rigid-ion Morse (force field) gives tetragonal ZrSrO3 a total energy with respect to the Imma structure of 1.70 meV/atom.
GGA-PBEsol gives La2Na2Si3O10 [I4/mmm] a formation enthalpy of -2.82 eV atom⁻¹.
GW (G0W0@PBE) gives SnGeSi2O8 [C2] a theoretical bandgap of 6.27 eV.
PBE+D3(BJ)+SOC predicts that a sheet of InS (-1.2% uniaxial strain along a shortest lattice vector) has a conduction-band effective mass of 0.25 mₑ.
RPBE gives As [Pm-3m] a D(E) averaged from about 0.2 eV below to about 0.2 eV above EF of 0.425 states/eV per atom and an average band velocity magnitude at EF of 16.30 10⁵ m/s.
GGA-PBEsol gives W3GeSi5 [Fmm2] (at 10 GPa) (remark: doubtful) a D(E) averaged from about 0.2 eV below to about 0.2 eV above EF of 0.086 states/eV per atom.
PET-OMAD-S (machine-learned potential) predicts that GaIn3NSb3 [Pmm2] has a lowest optical-branch frequency at the BZ center (negative for an imaginary mode) of 32.82 cm^-1.
MACE-MPA-0 (machine-learned potential) predicts that a two-dimensional (2D) nanosheet of GeZrBi2Br2 has a formation enthalpy of -0.44 eV atom⁻¹.
PBE+D3 gives ordered In0.8Al0.2N [C2/m] (-1% biaxial strain in the (001) plane) a conduction-band effective mass of 0.11 mₑ.
LAK gives NiAg2O2 [R-3m] a theoretical bandgap of 0.00 eV. When NiAg2O2 (C2/m) is measured, the band gap is 0 eV (a metal, no gap).
GGA-PBEsol predicts that SnBaP2O8 [P-3m1] has a bulk modulus of 76 GPa.
rev-vdW-DF2 predicts that PbO [Pmn21] has a theoretical bandgap of 1.71 eV. Experiment gives PbO (phase not stated) a band gap of 2.8 eV.
rev-vdW-DF2 predicts that Ge2SbGaTe5 [P3m1] (+2.4% biaxial strain in the (0001) plane, other dimensions held) has a strain energy Es of 9.250 meV/atom and an average of the two in-plane principal stresses (tension taken as positive) of 2.103 GPa.
DFT-LDA predicts that ordered InGa0.5Al0.5S3 [P-6m2] has an average volume per atom of 20.2 Å^3/atom.
DFT-LDA gives GaIn6As7 [R3m] (+1% biaxial strain in the (0001) plane, other dimensions held) a strain energy Es of 2.454 meV/atom and an average of the two in-plane principal stresses (tension taken as positive) of 1.415 GPa.
r2SCAN meta-GGA predicts that Cs2KSbI6 [Fm-3m] has a calculated density of 3.876 g cm⁻³, a mean nearest-neighbor separation of 3.335 Å, an a-axis length of 12.67 Å and an avg. NN distance at the Sb site (6 neighbors) of 3.008 Å.
rSCAN gives TaNb3 [Fm-3m] (+2% biaxial strain in the (001) plane) a theoretical bandgap of 0.00 eV.
GGA-PBEsol predicts that V3Ga3N8 [P-6] (+1% biaxial strain in the (0001) plane) (remark: doubtful) has a D(E) averaged from about 0.4 eV below to about 0.4 eV above EF of 0.150 states/eV per atom.
MACE-MPA-0 (machine-learned potential) predicts that B2 RuAl [Pm-3m] (-2.4% biaxial strain in the (001) plane) has a strain energy Es of 20.14 meV/atom and an average of the two in-plane principal stresses (tension taken as positive) of -9.898 GPa.
GGA-PBEsol predicts that ullmannite NiSbS (+0.8% biaxial strain in the (001) plane) has a D(E) averaged from about 0.4 eV below to about 0.4 eV above EF of 0.444 states/eV per atom, a strain energy Es of 1.372 meV/atom and an average of the two in-plane principal stresses (tension taken as positive) of 1.879 GPa.
PBEsol+D3 gives laitakarite (Bi4Se3) [R-3m] (+2% biaxial strain in the (11-20) plane) a theoretical bandgap of 0.00 eV.
HSE06@PBE gives rock-salt NaF [Fm-3m] a theoretical bandgap of 8.24 eV. As measured, NaF (Fm-3m) has a band gap of 11.5 eV (approximate).
WC predicts that AlGa2ScO6 [R3] has a formation enthalpy of -2.74 eV atom⁻¹.
SevenNet-0 (machine-learned potential) gives AlYN2 [P4/mmm] (remark: without LO-TO splitting) an ω_max(Γ) of 590 cm^-1.
r2SCAN meta-GGA gives PbZrBa2O6 [Fm-3m] (-0.75% biaxial strain in the (111) plane) an average volume per atom of 15.2 Å^3/atom.
GGA-PBEsol gives Sr2HfSnO6 [P4/m] a hole effective mass mh* harmonically averaged over directions of 1.103 mₑ.
GGA-PBEsol gives MgSiAs2 [Pna21] a lowest optical-branch frequency at the BZ center (negative for an imaginary mode) of 56.14 cm^-1, a mean high-frequency relative permittivity of 10.18 and a zero-frequency electronic refractive index (directional average) of 3.190.
GGA-PBEsol gives Al2CoRu [P4/mmm] a lowest optical-branch frequency at the BZ center (negative for an imaginary mode) of 183.2 cm^-1.
PBE+D3(BJ) gives ordered MoS0.5Se1.5 [P-6m2] a formation enthalpy of -0.75 eV atom⁻¹.
GGA-PBEsol predicts that Al6WTa [P4/mmm] has an elastic tensor component C33 of 288.4 GPa, an elastic tensor component C44 of 108.0 GPa, a νH of 0.242, a polycrystalline P-wave velocity of 6.098 km/s, a polycrystalline shear wave velocity of 3.560 km/s and an elastic Debye temperature θD of 474.2 K.
MACE-MPA-0 (machine-learned potential) gives Cu3MgO4 [P-43m] a G_Hill of 15.66 GPa, a modulus of elasticity (Hill average) of 45.03 GPa, an elastic tensor component C11 of 126.2 GPa, an elastic tensor component C12 of 118.5 GPa and an elastic tensor component C44 of 35.77 GPa.
GGA-PBE gives ordered Sn0.25Si0.25Ge0.5 [P3m1] (-2% biaxial strain in the (0001) plane) an a-axis length of 4.075 Å, a lattice parameter c of 6.951 Å, a calculated density of 4.851 g cm⁻³, a mean nearest-neighbor separation of 2.507 Å, a shortest Si–X distance (X in the first shell) of 2.475 Å and a longest Si–X distance (X = first-shell neighbor) of 2.624 Å.